Calculated properties

half-Heusler BiNiSc
functional: HSE06 + spin-orbit coupling
intrinsic carrier concentration at room temperature: 1e+18 cm⁻³
intrinsic carrier concentration at 600 K: 1.5e+19 cm⁻³
intrinsic carrier concentration at 900 K: 4.8e+19 cm⁻³

PbSnTe2 in R-3m, #166
functional: r2SCAN+rVV10
vibrational free energy F_vib at T = 50 K: 11 meV per atom
vibrational free energy F_vib at T = 100 K: 1 meV per atom
vibrational free energy F_vib at T = 200 K: -37 meV per atom
vibrational free energy F_vib at T = 298 K: -86 meV per atom
vibrational free energy F_vib at T = 600 K: -282 meV per atom
vibrational free energy F_vib at T = 1000 K: -602 meV per atom

GeIn7O8Rh in F-43m, #216, electrons
functional: HSE06 + spin-orbit coupling
Seebeck coefficient α for a doping density of 1e+18/cm³ at 600 K: -383 uV/K
Seebeck coefficient α for a doping density of 1e+19/cm³ at 600 K: -196 uV/K
Seebeck coefficient α for a doping density of 1e+20/cm³ at 600 K: -64 uV/K

scandium tellurate in P321, #150
functional: r²SCAN
max. longitudinal piezo coefficient e: 0.17 C/m²
effective d33 along the optimum direction: 1.1 pC/N
highest piezoelectric d constant for shear deformation: 2.2 pC/N
magnitude of the hydrostatic piezoelectric strain constant: 0.0 pC/N
max. longitudinal piezo voltage constant g: 8.2 mV m/N
highest thickness coupling coefficient k_t²: 0.1 %

LaOPZn in P4/nmm, #129
functional: HSE06 + spin-orbit coupling
intrinsic carrier concentration at 900 K: 9.4e+15 cm⁻³

praseodymium metaphosphate in C222_1, #20
functional: r²SCAN
remark: signs depend on the cell's orientation
ionic contribution to the Pockels coefficient r63: -0.82 pm/V
ionic contribution to the Pockels coefficient r41: -0.26 pm/V
ionic contribution to the Pockels coefficient r52: -0.08 pm/V

Ba5Ir2O9 in P321, #150, at 600 K
functional: r²SCAN
lattice thermal conductivity (κl) along [100]: 0.96 W m⁻¹ K⁻¹
κL,b: 0.96 W m⁻¹ K⁻¹
c-axis phonon thermal conductivity kph: 1.4 W m⁻¹ K⁻¹

CdRhF6 in R-3
functional: r²SCAN
vibrational free energy F_vib at T = 50 K: 50 meV per atom
vibrational free energy F_vib at T = 100 K: 46 meV per atom
vibrational free energy F_vib at T = 200 K: 32 meV per atom
vibrational free energy F_vib at T = 298 K: 8 meV per atom
vibrational free energy F_vib at T = 600 K: -103 meV per atom
vibrational free energy F_vib at T = 1000 K: -307 meV per atom

CuInSeS in Cc, electrons
functional: HSE06 + spin-orbit coupling
Seebeck coefficient α for a doping density of 1e+18/cm³ at room temperature: -226 uV/K
Seebeck coefficient α for a doping density of 1e+19/cm³ at room temperature: -79 uV/K
Seebeck coefficient α for a doping density of 1e+20/cm³ at room temperature: -23 uV/K

GaN3Sr3 in P6_3/m, #176
functional: r²SCAN
vibrational free energy F_vib at T = 50 K: 48 meV per atom
vibrational free energy F_vib at T = 100 K: 45 meV per atom
vibrational free energy F_vib at T = 200 K: 31 meV per atom
vibrational free energy F_vib at T = 298 K: 8 meV per atom
vibrational free energy F_vib at T = 600 K: -103 meV per atom
vibrational free energy F_vib at T = 1000 K: -307 meV per atom

ordered MoTe1.5Se0.5 in P3m1, #156, electrons
functional: r2SCAN + spin-orbit coupling
remark: The undoped crystal's own electrons and holes change the coefficient by 10 μV/K or more up to 10¹⁸ per cm³ at 600 K and up to 10¹⁹ at 900 K, and the second set's often at heavier doping and lower temperature too. Those values hang on the gap, and on giving electrons and holes the same relaxation time. r2SCAN usually makes a gap too narrow. HSE06 gives these bands a gap of 0.94 eV
Seebeck coefficient α for a doping density of 1e+18/cm³ at room temperature: -549 uV/K
Seebeck coefficient α for a doping density of 1e+19/cm³ at room temperature: -352 uV/K
Seebeck coefficient α for a doping density of 1e+20/cm³ at room temperature: -173 uV/K
Seebeck coefficient α for a doping density of 1e+21/cm³ at room temperature: -68 uV/K

C2Cs2Pt in P-3m1, #164
functional: r²SCAN
remark: without LO-TO splitting
highest-frequency Γ mode without LO–TO splitting: 1841 cm^-1
measured: highest zone-centre phonon = 1835 cm⁻¹ (powder, Raman)

LiUO2(AsO4)·4H2O in P4/n, #85
functional: r2SCAN+rVV10
first moment of the normalized lithium partial phonon density of states: 413 cm^-1
first moment of the normalized uranium partial phonon density of states: 143 cm^-1
first moment of the normalized hydrogen partial phonon density of states: 1689 cm^-1
first moment of the normalized arsenic partial phonon density of states: 329 cm^-1
first moment of the normalized oxygen partial phonon density of states: 411 cm^-1

Ge2Nb2Ru3 in R3m, #160, holes
functional: r2SCAN + spin-orbit coupling
remark: The undoped crystal's own electrons and holes change the coefficient by 10 μV/K or more up to 10¹⁸ per cm³ at 300 K, up to 10¹⁹ at 600 K and up to 10²⁰ at 900 K, and the second set's often at heavier doping and lower temperature too. Those values, of which some even have their sign reversed, hang on the gap, and on giving electrons and holes the same relaxation time. HSE06 gives these bands a gap of 0.69 eV
(S²σ/τ)_max at room temperature: 13 ×10¹⁰ W/(m K² s)
(S²σ/τ)_max at T = 600 K: 37 ×10¹⁰ W/(m K² s)
(S²σ/τ)_max at T = 900 K: 68 ×10¹⁰ W/(m K² s)

CdGe2Na2S6 in Cc, #9
functional: r²SCAN
highest LO frequency of the IR-active modes: 448 cm^-1

AlMoO3 in P2_1/m, #11
functional: r2SCAN+U
remark: without LO-TO splitting
highest-frequency Γ mode without LO–TO splitting: 828 cm^-1